DFT results

rhombohedral FeLaO₃ by r2SCAN+U => formation energy -2.84 eV per atom [experimental value: FeLaO3 (Pnma): formation enthalpy = -1351 kJ/mol (compiled experimental thermochemistry)]